DFT results

* Zn3SeTe2 (Cmc21), neutral Zn vacancy (site 1 of 3), 24-atom cell: PBE+D3(BJ) (remark: doubtful) net μ_spin per cell 0.366 μB, largest atomic spin magnetic moment 0.146 μB
* MoSeTe7W3 (Pm, No. 6): PBE+D3(BJ) computed energy gap 0.00 eV
* Al3Ga5S3Se3Te2 (P3m1, No. 156): PBE+D3(BJ) ρ 4.295 g/cm^3, average nearest-neighbor distance 2.453 Å, lattice parameter along the a axis 3.774 Å, unit-cell parameter c 31.91 Å, average nearest-neighbor distance around Ga (CN = 4) 2.482 Å, average nearest-neighbor distance around Al (CN = 4) 2.459 Å
* (11-20)-oriented C2GeSn3 surface (P3m1, No. 156), film thickness 3.8 Å: DFT (PBEsol) ionization energy 4.70 eV
* Ga4Se3S (Cm), sheet, 4 layers: PBEsol+D3 effective mass of electrons 0.15 m0
* HgTe5Zn4 (Cm, No. 8), neutral Hg antisite on the Zn site (HgZn) (site 1 of 4), 30-atom supercell, elemental reference states: MACE-MPA-0 (machine-learned potential) E_form 0.68 eV
* Cd2P3 (C2/m): DFT (PBEsol) ρ 5.117 g/cm^3, average nearest-neighbor distance 2.371 Å, lattice parameter along the a axis 6.331 Å, lattice parameter b 15.12 Å, unit-cell parameter c 5.147 Å, angle between the a and c axes of the conventional cell 123.2 °
* rock-salt BrRb, neutral Li in an interstitial position (Li(i)), in the bromine-rich limit, using a cell of 32 atoms: DFT (PBE) (remark: doubtful) E_form 1.26 eV
* GePbSi2C3Sn (Cm): PBE+D3 (remark: doubtful: it includes the strain energy of another functional's geometry) mixing energy relative to GeSi3C3Sn and GePb3C3Sn in the Cm structure 55.31 meV atom⁻¹
* B2NP (P3m1, No. 156), neutral P antisite on the N site (PN), 36-atom supercell, elemental reference states: MACE-MPA-0 (machine-learned potential) E_form 1.08 eV
* Sb2STe2 (C2/m), Bi substituting for Te (2-fold site), 12.5% Bi: r²SCAN+D3(BJ) density of states within about 0.4 eV of the Fermi energy 0.141 states/eV per atom
* rutile GeO2: DFT (PBEsol) lattice parameter along the a axis 4.427 Å, unit-cell parameter c 2.885 Å [experimental value: a = 4.396, c = 2.863 Å (tetragonal)]
* neighborite (F3MgNa), (001)-oriented surface, film thickness 5.4 Å: DFT-LDA electron affinity 2.64 eV
* SnSi4C3Ge2 (P3m1), neutral Si-on-Ge antisite (3-fold site), 30-atom cell: DFT (r2SCAN) density of states within about 0.4 eV of the Fermi energy 0.113 states/eV per atom
* Al2GaN3 (Pmmm, No. 47), Al-site Pb (PbAl) (site 1 of 3), substituted fraction x = 1/16: DFT (r2SCAN) computed maximum bandgap in the neighbourhood of the Fermi energy 1.840 eV, computed HOMO-LUMO energy gap ΔEHL 0.000 eV [experimental value: Al2GaN3 (alloy, P63mc): band gap = 4.87 eV (film, optical transmittance and reflectance)]
* ScIn2GaO6 (R3), neutral In-on-Sc antisite, 40-atom cell, from the pure elements: DFT (PBEsol) E_form 4.80 eV
* AlGaP2 (P-4m2): revPBE (remark: doubtful: it includes the strain energy of another functional's geometry) mixing energy relative to AlP and GaP in the F-43m structure 2.869 meV atom⁻¹
* CdHgS3SeZn2 (Pm, No. 6): DFT (PBEsol) formation energy from the elements -0.55 eV/atom
* Bi3SbTe6, neutral Bi vacancy (VBi) (site 1 of 3) in a sheet, 20-atom supercell, elemental reference states: PBEsol+D3 (remark: doubtful: it includes the strain energy of another functional's geometry) E_form 2.26 eV
* NbSi2C3 (P3m1), B substituting for C (site 2 of 6), 5.56% B: DFT (PBEsol) density of states within about 0.4 eV of the Fermi energy 0.281 states/eV per atom
* (11-20)-oriented HfMoN2 surface (P-6m2, No. 187), film thickness 7.3 Å: DFT-LDA (remark: doubtful: it includes the strain energy of another functional's geometry) surface energy per unit area 1.74 J/m2
* MgTiO3, neutral O vacancy in a sheet, 30-atom cell: r²SCAN+D3(BJ)-ATM (remark: doubtful) electron affinity 3.12 eV
* (010)-oriented MnP-type GePd surface, film thickness 3.6 Å: DFT (PBEsol) (remark: doubtful: it includes the strain energy of another functional's geometry) surface energy per unit area 1.19 J/m2
* (010)-oriented GeN2Sn surface (Ima2, No. 46), film thickness 3.9 Å: DFT (PBE) average nearest-neighbor distance 1.883 Å, film thickness (nucleus to nucleus) 2.264 Å, smallest interatomic separation 1.741 Å